Simulation summary

DFT-LDA run on Ni₃Pt₃Fe₂ in P-4m2 finished: magnetic moment per atom = 1.1 μB/atom
PET-OMAD-S (machine-learned potential) run on ordered Hf₀.₅Zr₂.₅Ti₂Si₃ in Amm2 finished: volume = 17 Å3/atom
DFT (PBE) run on HfAu₂S₃ in Cc finished: theoretical lowest direct band-gap energy E_dir = 2.152 eV
rev-vdW-DF2 run on Al₂B₃N₅ in Fmm2 finished: enthalpy of formation = -1.1 eV/atom
r2SCAN meta-GGA run on CoVSi in F-43m, -3% biaxial strain parallel to (001), zero out-of-plane strain finished: conduction-band effective mass = 0.29 m₀
DFT (PBEsol) run on PbZrS in P4/nmm, under biaxial strain of -4.5% in the (001) plane finished: theoretical electronic band gap = 0.0 eV
r2SCAN meta-GGA run on HfNb4N5 in I4/mmm finished: average DOS within approximately ±0.2 eV of the Fermi level = 0.349 states/eV per atom
DFT (PBEsol) run on Ca2PCl in P3m1 finished: elastic constant C33 = 74.45 GPa, elastic constant C44 = 2.20 GPa, Poisson's ratio (Voigt–Reuss–Hill average) = 0.386
DFT (PBEsol) run on HfN in P6₃mc, P = 5 GPa finished: theoretical electronic band gap = 0.0 eV; vs measured: HfN (Fm-3m) at ambient pressure: band gap 0 eV (a metal, no gap)
GFN1-xTB (tight binding) run on In4PAs3 in I212121 finished: volume = 28 Å3/atom
PBE+U run on ordered Mg₀.₅Cd₀.₂₅Zn₀.₂₅O in P3m1, P = 1.5 GPa finished: volume = 13 Å3/atom
DFT (PBEsol) run on bcc Ca finished: ρ = 1.648 g/cm3, mean nearest-neighbour distance = 3.743 Å, a-axis length = 4.322 Å, mean bond length between the Ca site and its 8 nearest neighbours = 3.743 Å; vs measured: density 1.483 g/cm³ (bcc, 773 K, X-ray), a = 4.48 Å (β, bcc, high-temperature phase)
optB88-vdW run on In3AlN4 in Pm, -0.75% biaxial strain in the (100) plane finished: theoretical electronic band gap = 0.4 eV
B3LYP run on WBa₃S₆ in Fm-3m, P = 6 GPa finished: theoretical electronic band gap = 1.0 eV
r2SCAN meta-GGA run on ordered Cd₀.₂Hg₀.₄Zn₀.₄Te in Imm2 finished: wavenumber of the lowest-lying optical phonon at the Brillouin zone centre (negative if imaginary) = 15.00 cm^-1
PBE+D3(BJ) run on BiLaO3 in Pmm2 finished: conduction-band effective mass = 0.39 m₀
DFT (PBEsol) run on Ga₂CGe in P6₃/mmc finished: average DOS within approximately ±0.2 eV of the Fermi level = 0.220 states/eV per atom
GLLB-SC run on B₂NP in P-6m2 finished: harmonic mean of the directional hole effective masses = 0.114 m₀
DFT (PBEsol) run on defect chalcopyrite Ga₂ZnSe₄ in I-4, under biaxial strain of -1% in the (001) plane finished: a-axis length = 5.450 Å, unit cell dimension c = 10.97 Å, ρ = 5.307 g/cm3, mean nearest-neighbour distance = 2.423 Å, smallest first-neighbour distance of selenium = 2.417 Å, maximum first-shell bond length around selenium = 2.446 Å; vs measured: unstrained Ga2ZnSe4 (defect chalcopyrite, I-4): a = 5.496, c = 10.99 Å (298 K, structure uncertain), density 5.21 g/cm³ (structure type marked uncertain)
MACE-MPA-0 (machine-learned potential) run on AlZnMn₆C₂ in P4/mmm finished: wavenumber of the lowest-lying optical phonon at the Brillouin zone centre (negative if imaginary) = 119.7 cm^-1
DFT (PBEsol) run on perovskite CaCsF₃ (remark: doubtful) finished: harmonic mean of the directional hole effective masses = 3.346 m₀
DFT (PBE) run on HfWC₂ in P-6m2 finished: volume = 13 Å3/atom
MACE-MPA-0+D3(BJ) (machine-learned potential) run on ordered Hf₀.₂₅Zr₀.₇₅O₂ in R-3m, P = 7.5 GPa finished: volume = 11 Å3/atom
DFT (PBEsol) run on ordered K₀.₅Li₀.₅TaO₃ in R32 finished: a-axis length = 5.497 Å, unit cell dimension c = 13.76 Å, ρ = 6.974 g/cm3, mean nearest-neighbour distance = 2.074 Å
r2SCAN meta-GGA run on NbScSe₂Te₂ in P-6m2 finished: theoretical electronic band gap = 0.0 eV
MACE-MPA-0 (machine-learned potential) run on Sn2GeSiO8 in Cmm2, -1.5% biaxial strain in the (010) plane (remark: without LO-TO splitting) finished: highest-frequency Γ mode without LO–TO splitting = 844 cm^-1
revTPSS run on Al₂ScLaO₆ in Imm2 finished: harmonic mean of the directional hole effective masses = 1.065 m₀
DFT (PBEsol) run on Ga8PAs6Sb in Pmm2, -2% biaxial strain in the (001) plane finished: conduction-band effective mass = 0.04 m₀
DFT (PBE) run on Zr₃Sr₅Si₈ in C2 finished: average DOS within approximately ±0.4 eV of the Fermi level = 0.671 states/eV per atom
HSE06 hybrid DFT run on Sn₃S₂Se₄ in P-3m1, P-3m1 atomic arrangement with 33% mixed pairs (remark: doubtful: it includes the strain energy of another functional's geometry) finished: relative energy vs. P3m1 ordering = 0.354 meV per atom
DFT (PBEsol) run on ordered Ge₀.₂₅Si₀.₇₅ in P-4m2 finished: a-axis length = 3.888 Å, unit cell dimension c = 5.495 Å, ρ = 3.137 g/cm3, mean nearest-neighbour distance = 2.371 Å
PW91 run on TlCuO₂ in R-3m finished: volume = 13 Å3/atom